Computed values

Li12TaBi3O16 in R3m by MACE-MPA-0 (machine-learned potential) => cell volume per atom 10.5 A^3/atom
W7Ag in Cmmm, #65 by DFT (r2SCAN) => cell volume per atom 16.0 A^3/atom
B4P2AsSb in Cm by DFT (r2SCAN) => cell volume per atom 13.6 A^3/atom
ordered Ga0.6Al0.4As0.8Sb0.2 in C2, #5 by MACE-MPA-0+D3(BJ) (machine-learned potential) => cell volume per atom 23.9 A^3/atom
YAuSi in P6_3mc, #186 by optB88-vdW (remark: doubtful: it relaxed to a cell whose proportions differ from the given one's by over 8%) => cell volume per atom 20.6 A^3/atom [measured: volume 20.03 Å³/atom (diffraction)]
Y5HfN6 in C2/m, #12 by DFT (r2SCAN) => cell volume per atom 14.0 A^3/atom
MoFe2Pt3 in P4/mmm, #123 by DFT (r2SCAN) => cell volume per atom 14.3 A^3/atom
La3CrO in Pm-3m, #221 by DFT (r2SCAN) => cell volume per atom 26.0 A^3/atom
Ti3Ru2Au in P4/mmm by DFT (r2SCAN) => cell volume per atom 15.4 A^3/atom
SnAt2 in C2/m, #12 by rVV10 => cell volume per atom 43.8 A^3/atom
Hf4ZnAlN2 in P-6m2, #187 by DFT-PBEsol => cell volume per atom 15.3 A^3/atom
Mn3BeSe4 in P-43m by hybrid DFT (HSE06) (remark: not the ground state) => cell volume per atom 23.7 A^3/atom
Pb3ZrTiSnO9 in Cm, #8 by MACE-MPA-0 (machine-learned potential) => cell volume per atom 14.5 A^3/atom
ordered LiBaP0.5Sb0.5 in P-6m2, #187 by DFT (r2SCAN) => cell volume per atom 28.8 A^3/atom
Nb3V3C4 in Amm2 by DFT-PBEsol => cell volume per atom 10.6 A^3/atom
Rb2K2CdP2 in R-3m, #166 by DFT-PBEsol => cell volume per atom 37.1 A^3/atom